Calculated properties

According to HSE06, CsIrO2 [P-3m1] has a calculated band gap of 2.33 eV.

At the r2SCAN level, TaV3Rh4 [I4/mmm] shows a calculated band gap of 0.00 eV.

At the PBEsol level, K2SrMgBi2 [P-4m2] shows a calculated band gap of 0.48 eV.

At the PBEsol level, Sn2PbSi5 [Cmm2] shows a calculated band gap of 0.00 eV.

According to HSE12s, InGa3Te2S2 [P3m1] has a calculated band gap of 0.65 eV.

At the r2SCAN+SOC level, Al2InGaAsSb3 [Amm2] (on the lattice of Al2InGaPSb3) shows a calculated band gap of 0.00 eV.

At the r2SCAN+rVV10 level, MoVTe4 [P-6m2] (remark: doubtful: the gap is so narrow that the bands may be crossed or inverted) shows a calculated band gap of 0.11 eV.

At the rMS-RPBEl level, wurtzite BeO [P63mc] (-2% biaxial strain in the (10-10) plane) shows a calculated band gap of 8.06 eV. When unstrained BeO (bromellite, P63mc) is measured, the band gap is 10.2 eV.

According to evGW0@r2SCAN, Pb3SnTe4 [Cmmm] has a calculated band gap of 0.51 eV.

At the r2SCAN+rVV10 level, K2TaBiO6 [Fm-3m] shows a calculated band gap of 1.24 eV.

According to vdW-DF3-opt2, GeSi2 [P-3m1] has a calculated band gap of 0.54 eV.

At the HSEsol level, CuAl2-type FeGe2 (+2.4% biaxial strain parallel to (110)) shows a calculated band gap of 0.00 eV. As measured, unstrained FeGe2 (I4/mcm) has a band gap of 0 eV (metallic, no gap).

According to WC, BaScPd2Ga2 [P-3m1] (keeping the BaYPd2Ga2 lattice) has a calculated band gap of 0.00 eV.

At the PBEsol level, Rb2HfBr6 [Fm-3m] shows a calculated band gap of 3.07 eV.

At the HSEsol level, CrAu5 [Cmmm] ((001) in-plane biaxial strain of -2.25%, no out-of-plane cell relaxation) shows a calculated band gap of 0.00 eV.

According to RS-DDH, YIn4GaN6 [C2/m] (keeping the ScIn4GaN6 lattice) has a calculated band gap of 1.29 eV.

At the DD-r2SCANH level, ZnTe [P63mc] shows a calculated band gap of 2.52 eV. As measured, ZnTe (cubic, F-43m) has a band gap of 2.26 eV (300 K).

At the LDA level, KCaI2Br [P1] ((001) in-plane biaxial strain of +3%, no out-of-plane cell relaxation) shows a calculated band gap of 3.65 eV.

At the r2SCAN+rVV10 level, HgGa2SeTe3 [P1] shows a calculated band gap of 1.07 eV.

According to HSE06, LaScNb2O8 [I-4] has a calculated band gap of 5.17 eV.

According to LDA, ordered Mg0.5Cd0.5Se [P-4m2] has a calculated band gap of 1.23 eV.

According to HSE03, Pd2AuAl [P4/mmm] has a calculated band gap of 0.00 eV.

According to LDA, Ag2GaAlSe4 [I-4] has a calculated band gap of 0.70 eV.

At the r2SCAN level, Cu2HgSiS4 [Pc] (+1.5% shear strain between [001] and [010]) shows a calculated band gap of 0.99 eV.

According to HSE06, Ti6HfAl [P-6m2] (+1% biaxial strain parallel to (0001)) has a calculated band gap of 0.00 eV.

According to HSE12, Y2In2Se [R-3m] has a calculated band gap of 0.00 eV.

According to GW (G₀W₀@HSE06), K2Mg2PSb [P4mm] has a calculated band gap of 2.43 eV.

At the HSE06 level, ordered Mg0.5Cd0.5Te [P-4m2] ((001) in-plane biaxial strain of +3%, no out-of-plane cell relaxation) shows a calculated band gap of 2.04 eV.

According to HSE06, BaPtTeO6 [P312] has a calculated band gap of 3.94 eV.

At the HSE06 level, SrAg2Se2 [I4/mmm] (keeping the SrAg2Te2 lattice) shows a calculated band gap of 0.88 eV.

At the rMS-RPBEl level, wulfenite (PbMoO4) [I41/a] (at 6 GPa) shows a calculated band gap of 2.42 eV.

At the PBEsol level, Ta3VCr8 [P-4m2] shows a calculated band gap of 0.00 eV.